Calculated properties

Formula & Space group & Case & observed & Method & Remark & Result \\
\hline
Th$_3$S$_3$H$_3$IBr$_2$ & Cm & - & - & rVV10 & - & wavenumber of the lowest-lying optical phonon at the Brillouin zone centre (negative if imaginary) 58.65 cm-1 \\
BaZn$_2$Al$_3$ intermetallic & P6/mmm & - & - & PET-OMAD-S (machine-learned potential) & - & single-crystal elastic constant C44 42.41 GPa; VRH Poisson's ratio 0.233; polycrystalline P-wave velocity 4.837 km s⁻¹; isotropic aggregate V$_S$ 2.853 km s⁻¹; elastic-constant Debye temperature T$_D$ 345.4 K \\
ordered CdGe$_{0.5}$Si$_{0.5}$As$_{1.5}$P$_{0.5}$ & P1 & - & - & r2SCAN & - & D$_{calc}$ 5.055 g/cc; mean nearest-neighbour distance 2.389 Å; a-axis length 5.874 Å; b 5.913 Å; c-axis lattice parameter 6.874 Å; average distance between P and its 4 nearest neighbours 2.440 Å \\
Sb2Se2Te & R3m & +1.2% uniaxial strain along [1-100] & - & SevenNet-l3i5+D3(BJ) (machine-learned potential) & - & wavenumber of the lowest-lying optical phonon at the Brillouin zone centre (negative if imaginary) 41.03 cm-1 \\
Ca$_2$PoTe & P4/mmm & - & - & LDA & - & volume 31.3 Å3/atom \\
strontium calcium oxide (Sr$_5$CaO$_6$) & C2/m & - & - & MACE-MPA-0 (machine-learned potential) & - & K$_0$ 88 GPa \\
Al$_2$BP$_3$ & P3m1 & - & - & PBEsol & without LO-TO splitting & top zone-centre optical mode 704 cm-1 \\
Sc$_4$As$_3$S & Cmmm & (001)-plane biaxial strain: +2%, cell clamped out of plane & - & PBEsol & without LO-TO splitting & top zone-centre optical mode 271 cm-1 \\
lithium borocarbide (LiBC) & P$\bar{6}$m2 & - & - & mBEEF & - & volume 7.5 Å3/atom \\
Cu$_2$ZnSiSe$_2$Te$_2$ & Fmm2 & uniaxial strain ∥ [001]: +2%, transverse dimensions constant & - & r2SCAN & without LO-TO splitting & top zone-centre optical mode 365 cm-1 \\
ScAsO$_3$ & R3m & - & - & TM & - & electron band mass 0.97 m₀ \\
ordered Mg$_{0.5}$Hg$_{0.5}$Se & I$\bar{4}$2d & ε_[001] = +2%, uniaxial & - & r2SCAN & without LO-TO splitting & top zone-centre optical mode 290 cm-1 \\
Rb2Na2SeTe & P4mm & - & - & LAK & doubtful & hole effective mass (harmonic mean over directions) 1.195 m₀ \\
zinc orthosilicate (Zn$_2$SiO$_4$) & I$\bar{4}$2m & under an applied pressure of 3 GPa & Zn2SiO4 (R-3) at ambient pressure: volume = 12.52 Å³/atom (diffraction) & rigid-ion Morse (force field) & - & volume 12.0 Å3/atom \\
scandium thallium indium chloride (ScTl$_2$InCl$_6$) & R3 & - & - & PBEsol & without LO-TO splitting & top zone-centre optical mode 269 cm-1 \\
francium rubidium iodide (FrRb$_3$I$_4$) & Cmmm & - & - & TASK & doubtful & hole effective mass (harmonic mean over directions) 1.654 m₀ \\
ordered K$_{0.5}$Na$_{0.5}$TlI$_2$ & P2/m & ε_[100] = -1.5%, uniaxial & - & PBEsol & - & theoretical direct band gap 2.630 eV \\
TaPt & P4/nmm & - & TaPt (phase not stated): band gap = 0 eV (a metal, no gap) & HSE12s & - & theoretical energy band gap 0.00 eV \\
Cr$_7$Ir intermetallic & I4/mmm & - & - & PBEsol & doubtful & single-crystal elastic constant C13 165.2 GPa; single-crystal elastic constant C33 383.7 GPa; single-crystal elastic constant C44 119.9 GPa; maximum site-projected spin moment 0.596 Bohr magnetons; VRH Poisson's ratio 0.287; polycrystalline P-wave velocity 6.476 km s⁻¹ \\
Zr$_4$RuCu intermetallic & Cmmm & (100) biaxial strain, ε = +1% & - & HSE06 & - & theoretical energy band gap 0.00 eV \\
silver mercury gallium selenide (AgHg$_2$GaSe$_4$) & I$\bar{4}$2m & - & - & SevenNet-l3i5 (machine-learned potential) & - & wavenumber of the lowest-lying optical phonon at the Brillouin zone centre (negative if imaginary) 22.57 cm-1 \\
L12 Fe$_3$Ga & Pm$\bar{3}$m & (001) biaxial strain, ε = -2% & - & vdW-DF2 & - & magnetic moment 1.73 μB/atom \\
ordered Mg$_2$Sn$_{0.5}$Si$_{0.5}$O$_4$ & I$\bar{4}$ & - & - & ωB97X & - & theoretical direct band gap 9.709 eV \\
Au$_2$Ag$_2$In$_3$Sn$_5$ intermetallic & Fmm2 & - & - & LDA & - & density of electronic states g(E) within roughly 0.4 eV on either side of the Fermi level 0.401 states/eV per atom \\